Computed values

ScAuSSe (space group P3m1, no. 156), 2D slab, 2 layers thick / PBE+D3(BJ) (remark: doubtful) / electron work function: 5.09 eV
φ-AgIn2 (space group I4/mcm) / DFT-r2SCAN / volume per atom: 22.4 A^3/atom; vs lab value: volume 22.17 Å³/atom (diffraction)
rock-salt niobium monocarbide / DFT-r2SCAN / DOS within ~0.4 eV of E_F: 0.354 states/eV per atom
MoSeTe (space group R3m, no. 160), 2D slab, 3 layers thick / rSCAN (remark: doubtful) / IP: 5.65 eV
AgO (space group I41/a), neutral Ag vacancy (2-fold site), 32-atom cell / DFT-PBEsol / avg. 1NN radial relaxation around the defect (+ outward, − inward): 0.276 angstrom / displacement d_max of the most displaced host atom: 0.290 angstrom
rutile (titanium dioxide), (001) surface plane, 4.4 Å thick film / DFT-PBEsol / computed energy band gap: 1.47 eV; vs lab value: bulk TiO2 (rutile, P42/mnm): band gap 3.0 eV (direct)
Ga5AlAs4Sb2 (space group P1), Pb substituting for Ga (site 3 of 5), 1 in 10 / r2SCAN+rVV10 (remark: doubtful: it includes the strain energy of another functional's geometry) / substitution energy: 1.83 eV
ScNaO₂ (space group R-3m, no. 166), Hf atom occupying a Sc lattice site, +4.5% equibiaxial strain parallel to (0001), Hf doping level 14.3% / DFT-PBEsol / computed largest eigenvalue gap in the neighborhood of the Fermi level: 4.117 eV / computed electronic gap between occupied and empty levels: 0.000 eV
VS2 (space group P-3m1), sheet, 4 layers / DFT (LDA) / DOS within ~0.2 eV of E_F: 0.685 states/eV per atom
L21 Mn₂VSi, (110) surface plane, 4.0 Å thick film / DFT-PBEsol (remark: doubtful) / average nearest-neighbor distance ⟨d_NN⟩: 2.359 angstrom / extent of the slab's atomic coordinates along the surface normal: 2.245 angstrom / separation of the closest pair of atoms: 2.347 angstrom
iron diantimonide (space group Pnnm, no. 58), (010) surface plane, 6.4 Å thick film / DFT-PBEsol (remark: doubtful) / DOS within ~0.2 eV of E_F: 0.662 states/eV per atom
CsBC7 (space group Amm2), neutral Cs vacancy, 36-atom cell, from the pure elements / DFT-PBE (remark: doubtful: it includes the strain energy of another functional's geometry) / energy of formation: 1.58 eV
Sn₃SiGe₄ (space group P-43m, no. 215) / DFT (LDA) / volume per atom: 25.8 A^3/atom
Mo₂W₂SSe₇ (space group P3m1, no. 156), neutral Mo-site vacancy (site 2 of 2), 36-atom host supercell / PBE+D3(BJ) (remark: doubtful: the moment doesn't fit the electron count, so bands are partly filled on this k-mesh) / total magnetic moment per cell: 0.751 Bohr magnetons / maximum spin magnetic moment on a single atom: 0.133 Bohr magnetons
rock-salt titanium nitride / PW91 / DOS within ~0.2 eV of E_F: 0.427 states/eV per atom / average Fermi velocity: 6.974 10⁵ m/s
Al₂GaScP₄ (space group P4/mmm, no. 123), (110) surface plane, 7.7 Å thick film / WC (remark: doubtful) / DOS within ~0.2 eV of E_F: 0.292 states/eV per atom
Zn₂CuAg (space group P4/mmm, no. 123) / DFT (LDA) / DOS within ~0.2 eV of E_F: 0.255 states/eV per atom / average Fermi velocity: 11.97 10⁵ m/s
Mo₅Ta₃ (space group Im-3m, no. 229) / EAM (force field) / VRH shear modulus G: 97.55 GPa / VRH Young's modulus: 257.2 GPa / second-order elastic constant C11: 354.7 GPa / second-order elastic constant C12: 176.7 GPa / second-order elastic constant C44: 103.7 GPa / ω_max(Γ) of the simulation cell: 254.4 cm-1
Zr₃Ge₃N₈ (space group R3, no. 146), C atom occupying a N lattice site (next to 3 Ge), 1-in-16 replacement / DFT-PBEsol / total magnetic moment per cell: 1 Bohr magnetons / maximum spin magnetic moment on a single atom: 0.257 Bohr magnetons
chalcopyrite CuGaS2 (space group I-42d), (110) surface, 5.6 Å film / GLLB-SC / computed energy band gap: 2.32 eV; vs lab value: bulk CuGaS2 (chalcopyrite, I-42d): band gap 2.43 eV
Ba₂S₃ (space group I4₁md, no. 109) / DFT (LDA) (remark: doubtful: it includes the strain energy of another functional's geometry) / heat of formation: -1.79 eV per atom
PdPt₄Co₅ (space group P4/mmm, no. 123) / WC / DOS within ~0.4 eV of E_F: 1.184 states/eV per atom / degree of spin polarisation around E_F: -58.61 % / maximum spin magnetic moment on a single atom: 1.848 Bohr magnetons
TiV₂Hf₂N₅ (space group Immm, no. 71) / DFT-PBEsol / DOS within ~0.4 eV of E_F: 0.591 states/eV per atom
AlInSb₂ (space group P3m1, no. 156) / PET-MAD-S 1.6 (machine-learned potential) / volume per atom: 32.1 A^3/atom